Computed values

## rubidium iodate in R3m, rhombohedral
HSE results
theoretical band gap E$_g$: 3.97 eV
measured: optical gap 4.0 eV (at an unstated temperature)

## Y$_2$LiCsO$_4$ in R$\bar{3}$m, rhombohedral
r²SCAN results
average volume per atom: 15.3 A^3/atom

## Al$_4$RaNaO$_6$N in P6$_3$mc, hexagonal
GGA-PBEsol results
ΔH$_f$: -2.66 eV/atom

## Tl2O in P-3m1
r2SCAN+rVV10 results
sliding energy barrier: 2.05 meV/Å²
interlayer slip barrier (harder-to-shear interface if there are two): 2.05 meV/Å²

## cadmium orthosilicate in Fddd, orthorhombic
r²SCAN results
volumetric elastic modulus: 130 GPa
shear modulus of elasticity: 46 GPa
Young's modulus (Y): 122 GPa
measured: bulk modulus 119.5 GPa (by diffraction, on a single crystal)

## MoWO$_6$ in Pmn2$_1$, orthorhombic
r²SCAN results
ΔH$_f$: -2.14 eV/atom

## Si: the Si(001) surface with 1 C, 1 O and 1 H added, structure a9891e
Our DFT code (PBEsol) results
ΔE vs. initial structure: -1.72 eV

## silicon (111) surface strained by +2% with chlorine on two thirds of its sites and NC on the rest
Our DFT code (r2SCAN) results
surface ionization potential: 6.78 eV
electron affinity (EA): 6.17 eV

## Ba center in 10-nm-thick Ga$_{23}$In$_{13}$N$_{36}$
VASP (PBE+U) results
defect level position above E$_v$: 0.9486 eV
barrier to non-radiative electron capture: 0.202 eV
log10 of the Shockley–Read–Hall lifetime: -7.54 s
η$_{IQE}$ at 1000 A cm⁻²: 46.7 %

## Ni2TiAl in Fm-3m
r²SCAN results
average volume per atom: 12.5 A^3/atom

## NiTh$_2$(110) in I4/mcm, tetragonal, spin polarization neglected
GGA-PBE results
E$_{surf}$: 1.36 J m⁻²

## LiBeN in P4/nmm, (001) surface
r²SCAN results
ionisation energy: 2.48 eV